DFT results

We ran DFT-PBEsol on SrRuIrSe6 (strontium ruthenium iridium selenide) (P312) (remark: without LO-TO splitting) and found that its top optical phonon is 224 cm-1.
When K2HgSiS3Se (Cm) is calculated with r²SCAN+D3(BJ)-ATM, the energy of formation is -1.0 eV/atom.
When BaYCuSe3 (barium yttrium copper selenide) (Cmcm) ((001) in-plane biaxial strain of -3%, no out-of-plane cell relaxation) is calculated with PET-MAD-S 1.6 (machine-learned potential), the energy relative to the unstrained cell is 18.54 meV/atom and the mean in-plane stress, positive in tension is -4.082 GPa.
In experiments on MgPbF6 (R-3), the volume is 13.88 Å³/atom (diffraction). We ran DFT-PBEsol on MgPbF6 (magnesium lead fluoride) (Fm-3m) and found that its volume is 17 Å³/atom.
When Ag5InF8 (silver indium fluoride) (I-4) is calculated with DFT-HSE06, the volume is 14 Å³/atom.
When YRhIn2 (Cmcm) is calculated with rev-vdW-DF2, the energy of formation is -0.6 eV/atom.
We ran DFT-PBEsol on Sc2BiAsO6 (R3m) and found that its hole mass (harmonic mean over directions) is 1.768 m_e, its shear modulus (Hill average) is 31.83 GPa, its Young's modulus (Hill average) is 85.36 GPa, its elastic constant C11 is 175.3 GPa and its elastic constant C12 is 99.00 GPa.
We ran DD-RSH-CAM on ZnSnN2 (R-3m) and found that its computed smallest direct gap is 2.174 eV.
When unstrained Pd (Fm-3m) is measured, the band gap is 0 eV (a metal, no gap). We ran rSCAN on face-centered cubic Pd (under uniaxial strain of +0.8% in the [111] direction) and found that its computed band gap is 0.0 eV.
When Ca2AgSi (calcium silver silicide) (Fm-3m) is calculated with DFT-r2SCAN, the elastic constant C44 is 38.37 GPa, the Poisson's ratio (Hill average) is 0.294, the longitudinal speed of sound in a polycrystal is 4.608 km/s, the transverse speed of sound in a polycrystal is 2.490 km/s and the elastic Debye temperature is 287.8 K.
Experimentally, BaO (NaCl type, Fm-3m) has a smallest direct gap of 3.98 eV (single crystal, 2 K, direct gap at X point). We ran DD-RSH-CAM on BaO (barium oxide) (P63/mmc) and found that its computed smallest direct gap is 4.962 eV.
We ran vdW-DF3-opt1 on ZrNb2Mo (P4/mmm) and found that its density of states within about 0.2 eV of the Fermi level is 1.176 states/eV per atom and its mean Fermi velocity is 4.412 10⁵ m/s.
When ScIn2AlN4 (scandium indium aluminum nitride) (C2/m) is calculated with PET-OMat-S (machine-learned potential), the volume is 12 Å³/atom.
We ran rVV10 on HfTeSe (C2/m) ((100) in-plane biaxial strain of +1.5%, no out-of-plane cell relaxation) and found that its energy relative to the unstrained cell is 4.028 meV/atom and its mean in-plane stress, positive in tension is 1.499 GPa.
We ran DFT-HSE06 on Mg5PdSn intermetallic (P4/mmm) and found that its computed band gap is 0.0 eV.
When Ge3Si11 (R3m) (under uniaxial strain of +2.4% in the [1-100] direction) is calculated with DFT-PBEsol (remark: without LO-TO splitting), the top optical phonon is 490 cm-1.
When Lu2SSe2 (Immm) is calculated with PET-OMAD-S (machine-learned potential), the lowest optical phonon at the zone centre (negative if imaginary) is 48.93 cm⁻¹.
We ran DFT-r2SCAN on Sc2PbHfO6 (R3) (remark: without LO-TO splitting) and found that its top optical phonon is 670 cm-1.
When MgYPdRh intermetallic (F-43m) is calculated with DFT-PBEsol, the volume is 18 Å³/atom.
When Hf3Pd2Zn intermetallic (P4mm) is calculated with DFT-PBEsol, the bulk modulus is 147 GPa.
We ran PBEsol+DMFT on Ti4AlN2S (P-6m2) and found that its computed band gap is 0.0 eV.
Experiment gives unstrained Sc2Si2O7 (C2/m) a volume of 11.47 Å³/atom (diffraction). We ran MS1 on thortveitite (Sc2Si2O7) (C2/m) ((001) plane strained biaxially by +1.2%) and found that its volume is 12 Å³/atom.
We ran GW (G0W0 from HSE06) on Ba2AlTaO6 (barium aluminum tantalum oxide) (Fm-3m) and found that its computed band gap is 5.9 eV.
When Mg2As2S4BrCl (Cm) is calculated with DFT-HSE06, the lowest optical phonon at the zone centre (negative if imaginary) is 52.62 cm⁻¹.
When Sb2S2Se (R-3m) is calculated with LDA (VWN), the hole mass (harmonic mean over directions) is 0.524 m_e.
We ran DFT-r2SCAN on K4NaLi3S2Se2 (Fmm2) and found that its mean electronic relative permittivity is 3.508 and its long-wavelength refractive index (mean over directions) is 1.873.
We ran DFT-r2SCAN on HfZrB4 (Immm) (on the lattice of HfTaB4) and found that its mean distance to the nearest neighbour is 2.018 Å and its mean distance from the Zr site to its 12 nearest neighbours is 2.468 Å.
We ran HSE06+BSE on InAsO4 (I-4) and found that its binding energy of the lowest direct exciton is 1.222 eV, its energy of the lowest bright exciton is 3.819 eV and its refractive index at 589 nm with excitons is 1.752.
We ran DFT-PBEsol on Pd3Ag intermetallic (Pm-3m) ((001) plane strained biaxially by -1.5%) and found that its computed band gap is 0.0 eV.
In the lab, unstrained RuO2 (P42/mnm) shows a band gap of 0 eV (a metal, no gap). When rutile RuO2 (under uniaxial strain of +1% in the [100] direction) is calculated with HSE12s, the computed band gap is 0.0 eV.
When Ti2Ir3Ga intermetallic (P4/mmm) is calculated with MACE-MPA-0 (machine-learned potential) (remark: without LO-TO splitting), the top optical phonon is 269 cm-1.
When ScNbRh4 intermetallic (F-43m) is calculated with DFT-HSE06, the computed band gap is 0.0 eV.